Computed values

With DFT-PBE, we obtain for VMoN₂ (space group P6̄m2) a volume per atom of 9.4 Å³/atom.

Calculations on Hg₅SSe₄ (space group R3m) (-1% [0001] uniaxial strain) with DFT-PBE yield a volume per atom of 30.2 Å³/atom.

With PET-OMat-S (machine-learned potential), we obtain for T′-La2CuO4 (space group I4/mmm) (+2.4% uniaxial strain along [110]) a volume per atom of 14.8 Å³/atom. As measured, unstrained La2CuO4 (Cmce) has a volume of 13.58 Å³/atom (diffraction).

Calculations on LaIrGe (space group I4₁md) (+1.6% [001] uniaxial strain) with DFT-PBEsol yield a volume per atom of 22.1 Å³/atom.